Simulation summary

PtLiAgH$_2$ (platinum lithium silver hydride) (space group C2/c, No. 15) by GGA-PBEsol → volumetric mass density 9.676 g/cm3, mean nearest-neighbour distance 1.803 angstrom, unit-cell parameter a 4.586 angstrom, b lattice parameter 10.41 angstrom, c 4.556 angstrom, conventional-cell β 100.0 degrees
TiSnPt2S2Se6 (space group Cm) by rev-vdW-DF2 → volumetric mass density 6.730 g/cm3, mean nearest-neighbour distance 2.475 angstrom, unit-cell parameter a 24.23 angstrom, b lattice parameter 3.677 angstrom, c 6.260 angstrom, conventional-cell β 104.4 degrees
GeNiPt$_7$Si$_7$ (space group Pm, No. 6) by GGA-PBE → volumetric mass density 11.57 g/cm3, mean nearest-neighbour distance 2.411 angstrom, unit-cell parameter a 5.625 angstrom, b lattice parameter 3.602 angstrom, c 12.00 angstrom, conventional-cell β 90.08 degrees
α-quartz germanium(IV) oxide by GGA-PBEsol → volumetric mass density 4.245 g/cm3, unit-cell parameter a 4.980 angstrom, c 5.716 angstrom [measured: density 4.228 g/cm³ (hexagonal, α-quartz type), a = 4.987, c = 5.652 Å (alpha-quartz type, 300 K, diffraction)]